When Li₄H₄Zn₄C₄SeO₁₅ [Cm, #8] is calculated with HSE, the theoretical widest band gap in the vicinity of the Fermi level is 4.361 eV and the theoretical HOMO-LUMO gap is 4.361 eV.

When a neutral In-on-Ga antisite defect (InGa) (site 1 of 3) in InGa₃Al₃As₇ [R3m, #160] (42-atom simulation cell) is calculated with r²SCAN, the theoretical widest band gap in the vicinity of the Fermi level is 0.777 eV and the theoretical HOMO-LUMO gap is 0.777 eV.

We ran HSE on HfZr₂Pt₄Sb₄ [Fmm2, #42] and found that its theoretical widest band gap in the vicinity of the Fermi level is 1.356 eV and its theoretical HOMO-LUMO gap is 1.356 eV.

We ran MS1 on a 2D sheet of HfSnSSe₃ and found that its theoretical widest band gap in the vicinity of the Fermi level is 0.967 eV and its theoretical HOMO-LUMO gap is 0.967 eV.

We ran HSE on Si on the Sn site (SiSn) in SrSnO₃ [Imma, #74] (25% Si substitution) and found that its theoretical widest band gap in the vicinity of the Fermi level is 3.464 eV and its theoretical HOMO-LUMO gap is 3.464 eV. Experimentally, undoped SrSnO3 (orthorhombic perovskite, Pnma) has a band gap of 4.27 eV (indirect).

We ran DSH+SOC on a neutral Ga-on-In antisite defect (GaIn) (site 1 of 2) in ScInGaN₃ [C2, #5] (48-atom simulation cell) and found that its theoretical widest band gap in the vicinity of the Fermi level is 3.124 eV and its theoretical HOMO-LUMO gap is 3.124 eV.

When neutral Cu at an interstitial site (Cuᵢ) in Rb₂PdN₂O₄Cl₂ [Cmce, #64] (44-atom simulation cell) is calculated with HSE (remark: doubtful), the theoretical widest band gap in the vicinity of the Fermi level is 1.118 eV.

We ran HLE17 on a neutral Te vacancy (site 1 of 2) in Mg3Cd3S4Te2 [Pm] (48-atom cell) and found that its theoretical widest band gap in the vicinity of the Fermi level is 1.850 eV and its theoretical HOMO-LUMO gap is 1.850 eV.

We ran HSE on Sb on the Te site (SbTe) (site 3 of 4) in ordered Mg₀.₃₇₅Zn₀.₆₂₅Se₀.₅Te₀.₅ [Pm, #6] (substituted fraction x = 1/8) and found that its theoretical widest band gap in the vicinity of the Fermi level is 1.520 eV and its theoretical HOMO-LUMO gap is 0.000 eV.

We ran GGA-PBEsol on HfTi₂O₆ [P1, #1] and found that its theoretical widest band gap in the vicinity of the Fermi level is 2.416 eV and its theoretical HOMO-LUMO gap is 2.416 eV.

We ran HSE12 on a neutral Se-on-S antisite in a sheet of Hf3SSe2Te3 (36-atom cell) and found that its theoretical widest band gap in the vicinity of the Fermi level is 0.295 eV and its theoretical HOMO-LUMO gap is 0.295 eV.

We ran evGW@r2SCAN on K2Pb2O3 [I213] and found that its theoretical widest band gap in the vicinity of the Fermi level is 2.739 eV and its theoretical HOMO-LUMO gap is 2.739 eV.

When C substituting for N (site 3 of 3) in In2Al3N5 [I-4m2] (1 in 25) is calculated with HSE, the theoretical widest band gap in the vicinity of the Fermi level is 1.559 eV, the theoretical HOMO-LUMO gap is 1.559 eV, the net magnetic moment of the simulation cell (spin only) is 1 μ_B and the maximum local spin moment is 0.299 μ_B.

We ran AM05 on ordered Cd₀.₅Zn₀.₅S₀.₇₅Se₀.₂₅ [R3m, #160] and found that its theoretical widest band gap in the vicinity of the Fermi level is 1.312 eV and its theoretical HOMO-LUMO gap is 1.312 eV.

When N on the O site (NO) in SrHOBr [P6₃mc, #186] (substituted fraction x = 1/8) is calculated with HSE (remark: doubtful: the cells may be in different spin or electronic states, so their differences needn't come from the stated change), the theoretical widest band gap in the vicinity of the Fermi level is 2.600 eV and the theoretical HOMO-LUMO gap is 2.153 eV.

We ran HISS on Mg₂Zn₄S₃Se₃ [Pm, #6] and found that its theoretical widest band gap in the vicinity of the Fermi level is 3.405 eV and its theoretical HOMO-LUMO gap is 3.405 eV.

We ran r²SCAN on Au substituting for Li in LiNbO2 [P63/mmc] (1 in 8) and found that its theoretical widest band gap in the vicinity of the Fermi level is 1.063 eV and its theoretical HOMO-LUMO gap is 1.063 eV.

When a neutral vacant Sb site (VSb) (site 2 of 5) in In₅GaPSb₅ [Cm, #8] (36-atom simulation cell) is calculated with HSE, the theoretical widest band gap in the vicinity of the Fermi level is 0.474 eV and the theoretical HOMO-LUMO gap is 0.000 eV.

We ran mBJ on Ga on the Si site (GaSi) (site 1 of 7) in GeSi₅ [Pmm2, #25] (substituted fraction x = 1/40) and found that its theoretical widest band gap in the vicinity of the Fermi level is 1.029 eV and its theoretical HOMO-LUMO gap is 0.000 eV.

When a neutral Al-on-Sb antisite defect (AlSb) in ordered In₀.₅Al₀.₅As₀.₅Sb₀.₅ [P3m1, #156] (36-atom simulation cell) is calculated with CAM-B3LYP (remark: doubtful), the theoretical widest band gap in the vicinity of the Fermi level is 2.568 eV, the theoretical HOMO-LUMO gap is 2.568 eV and the net magnetic moment of the simulation cell (spin only) is 0.000 μ_B.

When a neutral vacant Te site (VTe) (next to 4 Zn) in ordered Mg₀.₂₅Zn₀.₇₅Se₀.₂₅Te₀.₇₅ [Pmm2, #25] (32-atom simulation cell) is calculated with DFT-LDA, the theoretical widest band gap in the vicinity of the Fermi level is 1.462 eV and the theoretical HOMO-LUMO gap is 1.462 eV.

When Ga₇P₂As₂Sb₃ [Cm, #8] is calculated with evGW0@r2SCAN, the theoretical widest band gap in the vicinity of the Fermi level is 0.838 eV and the theoretical HOMO-LUMO gap is 0.838 eV.

When Ca₆Ge₂O [P2₁/c, #14] is calculated with PBE0-1/3, the theoretical widest band gap in the vicinity of the Fermi level is 1.928 eV and the theoretical HOMO-LUMO gap is 1.928 eV.

We ran r²SCAN on a neutral Rb vacancy in RbPbAs [P63mc] (24-atom cell) and found that its theoretical widest band gap in the vicinity of the Fermi level is 0.590 eV and its theoretical HOMO-LUMO gap is 0.000 eV.

We ran HSE on a neutral O vacancy (3-fold site) in K3CaHP2O8 [C2/m] (30-atom cell) and found that its theoretical widest band gap in the vicinity of the Fermi level is 4.799 eV and its theoretical HOMO-LUMO gap is 4.799 eV.

We ran GW (G0W0@PBEsol) on Ca on the Ba site (CaBa) in double perovskite Ba₂InTaO₆ (25% Ca substitution) and found that its theoretical widest band gap in the vicinity of the Fermi level is 5.801 eV and its theoretical HOMO-LUMO gap is 5.801 eV.

When ordered Hg₀.₁₂₅Zn₀.₈₇₅S [Cm, #8] is calculated with r2SCAN+D4+SOC, the theoretical widest band gap in the vicinity of the Fermi level is 1.943 eV and the theoretical HOMO-LUMO gap is 1.943 eV.

We ran SCAN0 on As on the Se site (AsSe) (site 3 of 5) in HfZr₂SSe₅ [P3m1, #156] (substituted fraction x = 1/20) (remark: doubtful) and found that its theoretical widest band gap in the vicinity of the Fermi level is 0.845 eV, its net magnetic moment of the simulation cell (spin only) is 0.000 μ_B and its maximum local spin moment is 0.000 μ_B.

We ran HISS on LiNbO3-type ZnSnO3 [R3c] and found that its theoretical widest band gap in the vicinity of the Fermi level is 4.202 eV and its theoretical HOMO-LUMO gap is 4.202 eV. When it is measured, the band gap is 3.4 eV.

We ran RS-DDH on NaBaGaF₆ [P312, #149] and found that its theoretical widest band gap in the vicinity of the Fermi level is 11.58 eV and its theoretical HOMO-LUMO gap is 11.58 eV.

We ran r²SCAN on Cu substituting for Zn in ZnAl2Se4 [P-42m] (1 in 8) and found that its theoretical widest band gap in the vicinity of the Fermi level is 2.248 eV and its theoretical HOMO-LUMO gap is 0.000 eV. In experiments on undoped ZnAl2Se4 (I-4), the band gap is 3.52 eV (13 K, optical energy gap).

When Sr2MnZnO2S2 [Cm] is calculated with PBE0-1/3, the theoretical widest band gap in the vicinity of the Fermi level is 4.663 eV, the theoretical HOMO-LUMO gap is 4.663 eV and the maximum local spin moment is 4.441 μ_B.